Calculated properties

chalcopyrite cadmium germanium diphosphide, I-4 configuration by DFT-PBEsol → lattice constant a 5.716 Å, lattice constant c 10.84 Å, density 4.632 g/cm³, mean distance to the nearest neighbour 2.386 Å [measured: CdGeP2 (I-42d): a = 5.741, c = 10.775 Å; CdGeP2 (chalcopyrite, I-42d): density 4.48 g/cm³]